Simulation summary

YSc2AlN4 (Pm) was studied in DFT-PBEsol (remark: without LO-TO splitting), where its highest zone-center phonon equals 682 cm⁻¹.
WTiS3Se (P3m1) was studied in GFN1-xTB (tight binding) (remark: without LO-TO splitting), where its highest zone-center phonon equals 438 cm⁻¹.
Within PET-OMat-S (machine-learned potential), B20 cobalt monosilicide (remark: without LO-TO splitting) is found to have a highest zone-center phonon of 427 cm⁻¹. Experiment gives it a highest zone-centre phonon of 423.4 cm⁻¹ (B20 cubic, single crystal, 40 K, inelastic neutron scattering).
titanium dioxide-II (+0.5% uniaxial strain parallel to [001]) was studied in GFN1-xTB (tight binding) (remark: without LO-TO splitting), where its highest zone-center phonon equals 705 cm⁻¹. When unstrained TiO2 (rutile, P42/mnm) is measured, the highest zone-centre phonon is 826 cm⁻¹ (Raman).
Within DFT-PBE, AlBNAs (R3m) (-2.25% biaxial strain in the (0001) plane) (remark: without LO-TO splitting) is found to have a highest zone-center phonon of 848 cm⁻¹.
ScBN2 (R3m) was studied in DFT-PBE (remark: without LO-TO splitting), where its highest zone-center phonon equals 976 cm⁻¹.
LaBO3 (lanthanum borate) (Pnma) (at p = 1.5 GPa) was studied in SevenNet-0 (machine-learned potential) (remark: without LO-TO splitting), where its highest zone-center phonon equals 1328 cm⁻¹.
Co2Cu (I4/mcm) was studied in EAM (force field) (remark: without LO-TO splitting), where its highest zone-center phonon equals 392 cm⁻¹.